First-principles data

1. rhombohedral BaZrO₃ (space group R3̄, No. 148): HSE06 hybrid DFT average volume per atom 16.3 Å³ per atom; vs observed: BaZrO3 (Pm-3m): volume = 14.73 Å³/atom (diffraction)
2. tetragonal KCo₂P₂ (space group I4/mmm, No. 139): r2SCAN meta-GGA average volume per atom 17.5 Å³ per atom
3. cubic Tl₂LiYI₆ (space group Fm3̄m, No. 225): DFT (PBEsol) average volume per atom 38.6 Å³ per atom
4. rhombohedral CuCrSe₂ (space group R3m, No. 160): MACE-MPA-0 (machine-learned potential) average volume per atom 19.7 Å³ per atom; vs observed: volume = 18.89 Å³/atom (diffraction)
5. rhombohedral SrCaNCl (space group R3̄m, No. 166): r2SCAN meta-GGA average volume per atom 20.9 Å³ per atom
6. orthorhombic HfZr₂GeO₈ (space group Cmm2, No. 35): r2SCAN meta-GGA average volume per atom 11.9 Å³ per atom
7. orthorhombic ScAlN₂ (space group Pmmn, No. 59), uniaxially strained by +3% along [100]: SevenNet-l3i5 (machine-learned potential) average volume per atom 10.2 Å³ per atom
8. monoclinic Ga₃AlPSb₃ (space group Cm, No. 8), -1% isotropic strain within the (010) plane: r2SCAN+D4 average volume per atom 25.9 Å³ per atom